Formula  Space group  System  experiment  Method  Remark  Mean atomic volume [Å^3/atom]
Cu2CaGeTe4  C2, monoclinic  -  -  DFT (PBEsol)  -  29.9
Cd3Sn4S3Se4  R3m, rhombohedral  -  -  DFT (PBEsol)  -  23.5
NiTi2S4  C2/m, monoclinic  -  -  HISS  -  15.9
FeCo5Ge3  P63/mcm  -  -  DFT (PBEsol)  -  11.4
MgHf2Ni4Al  P-3m1, trigonal  +1% isotropic strain within the (10-10) plane  -  MACE-MPA-0 (machine-learned potential)  -  15.1
Zr2AuAl  I4/mmm, tetragonal  -  -  DFT (PBEsol)  -  18.7
CdSnS  P3m1  -  -  MS2  -  23.1
ZrAg6Al  P4/mmm, tetragonal  -  -  MACE-MPA-0 (machine-learned potential)  -  18.3
hexagonal BN  -  -3% isotropic strain within the (0001) plane  unstrained BN (P63/mmc): volume 9.04 Å³/atom (diffraction)  rev-vdW-DF2  -  8.4
Cd3Pb3S2Se4  P3m1, trigonal  -  -  SevenNet-0 (machine-learned potential)  -  33.1
Mg2SiSe4  Fd-3m, cubic  -  -  DFT-LDA  -  21.7
Al2B3As3Sb2  Imm2, orthorhombic  -  -  DFT (PBEsol)  -  18.9
TaTiCo6  Pmm2, orthorhombic  -  -  DFT (PBEsol)  -  11.5
Fe9CoPt2  C2/m, monoclinic  +3% isotropic strain within the (001) plane  -  EAM (force field)  -  11.9
BaSn  Cmcm, orthorhombic  -  volume 38.53 Å³/atom (diffraction)  mBEEF  -  39.9
PbMgSn3Se2Te3  Amm2, orthorhombic  -  -  PET-OMat-S (machine-learned potential)  -  30.6
CS2  P4_2/mnm, tetragonal  P = 4 GPa  -  r2SCAN+D3(BJ)  -  20.3
α-CO  -  -1.2% uniaxial strain parallel to [001]  -  r2SCAN+D4  doubtful: the cell may not be fully relaxed  20.3
H-phase Ti2AlC  -  -  -  PET-OMat-S (machine-learned potential)  -  14.0
PbO2  I4_1/amd, tetragonal  +3% isotropic strain within the (100) plane  unstrained PbO2 (P42/mnm): volume 13.87 Å³/atom (diffraction)  MACE-MPA-0 (machine-learned potential)  -  17.3
FeGe2SeTe2  C2/m  -  -  DFT (PBEsol)  -  22.3
AuSnSb  F-43m, cubic  -  -  PET-MAD-S 1.6 (machine-learned potential)  -  26.0
SiSb  R3m, rhombohedral  -  -  HSE06+D3(BJ)  -  26.1
Si2CN4  Aea2  +0.5% uniaxial strain along [010]  -  HSE06 hybrid DFT  -  13.2
CoCuAuNi2  P4mm, tetragonal  +0.8% isotropic strain within the (001) plane  -  r2SCAN meta-GGA  -  12.2
ordered CdSn0.5Ge0.5As2  I-42m, tetragonal  -  -  r2SCAN meta-GGA  -  26.8
ordered MgSn0.5Si0.5N2  I-42m, tetragonal  +0.5% uniaxial strain parallel to [001]  -  r2SCAN meta-GGA  -  12.1
CoNb2O6  C2/m  -  CoNb2O6 (Pbcn): volume 11.32 Å³/atom (diffraction)  HSE06 hybrid DFT  -  12.3
TiAu4Zn3  Cmmm, orthorhombic  -  -  DFT (PBEsol)  -  15.6
Cu2CdSnS2Se2  Pc, monoclinic  -  -  HSE06 hybrid DFT  -  23.1
TaSe2  Fmm2, orthorhombic  +2% isotropic strain within the (010) plane  unstrained TaSe2 (P63/mmc): volume 21.58 Å³/atom (diffraction)  rVV10  -  23.9
Be2ZnCd2SSe4  Cm, monoclinic  Cm site ordering, fraction of unlike pairs = 67%  -  HSE06 hybrid DFT  -  21.9